{"formula": "Al1 Ga1 Sb2", "sg": "#160", "xc": "HSE06", "calculated lowest direct bandgap [eV]": 1.00, "calculated fundamental gap including spin–orbit effects [eV]": 0.77, "crystal density [g cm⁻³]": 4.85, "ΔE vs. competing phases [meV/atom]": 3}
{"formula": "Mg2 N2 Sr1", "sg": "#164", "xc": "HSE06", "calculated lowest direct bandgap [eV]": 2.91}
{"formula": "SrSn(AsO4)2", "sg": "C2/m", "xc": "HSE06", "calculated lowest direct bandgap [eV]": 4.79, "crystal density [g cm⁻³]": 4.61, "ΔE vs. competing phases [meV/atom]": 6}
{"formula": "perovskite LaErO3", "xc": "HSE06", "remark": "4f levels left out", "calculated lowest direct bandgap [eV]": 6.40, "calculated fundamental gap including spin–orbit effects [eV]": 6.37}
{"formula": "Na3HfNbSi3O12", "sg": "Cc", "xc": "HSE06", "calculated lowest direct bandgap [eV]": 4.97, "crystal density [g cm⁻³]": 3.84}
{"formula": "As2 Be2 Ca1", "sg": "#164", "xc": "HSE06", "calculated lowest direct bandgap [eV]": 2.10}
{"formula": "Ba2Ti6O11N2", "sg": "Cm", "xc": "r²SCANh", "calculated lowest direct bandgap [eV]": 2.99, "calculated fundamental gap including spin–orbit effects [eV]": 2.94, "crystal density [g cm⁻³]": 4.75, "ΔE vs. competing phases [meV/atom]": 14}
{"formula": "Bi2 O2 Sr2 Te3", "sg": "#12", "xc": "HSE06", "calculated lowest direct bandgap [eV]": 1.64}
{"formula": "fergusonite yttrium orthoniobate", "sg": "#15", "measured": "optical gap = 4.1 eV (absorbance spectrum)", "xc": "HSE06", "calculated lowest direct bandgap [eV]": 5.38}
{"formula": "wurtz-stannite Cu2CdSiS4", "measured": "band gap = 2.52 eV (powder, UV/Vis/NIR diffuse reflectance)", "xc": "r²SCAN+rVV10", "calculated lowest direct bandgap [eV]": 1.45}
{"formula": "Be1 P2 Sn1", "sg": "#122", "xc": "HSE06", "calculated lowest direct bandgap [eV]": 1.74, "crystal density [g cm⁻³]": 4.00, "ΔE vs. competing phases [meV/atom]": 14}
{"formula": "dolomite-type MgSn(BO3)2", "xc": "HSE06", "calculated lowest direct bandgap [eV]": 6.00, "crystal density [g cm⁻³]": 4.51, "ΔE vs. competing phases [meV/atom]": -6}
{"formula": "gadolinium titanium tantalate", "sg": "#149", "xc": "r²SCAN+U", "calculated lowest direct bandgap [eV]": 3.97}
{"formula": "Al2 Si1 Te1", "sg": "#122", "xc": "HSE06", "calculated lowest direct bandgap [eV]": 1.59, "crystal density [g cm⁻³]": 3.30, "ΔE vs. competing phases [meV/atom]": 36}
{"formula": "SnGeO4", "sg": "Cmmm", "xc": "HSE06", "calculated lowest direct bandgap [eV]": 2.97, "calculated fundamental gap including spin–orbit effects [eV]": 2.97}
{"formula": "Al1 Ge1 Re1", "sg": "#107", "xc": "HSE06", "calculated lowest direct bandgap [eV]": 1.12}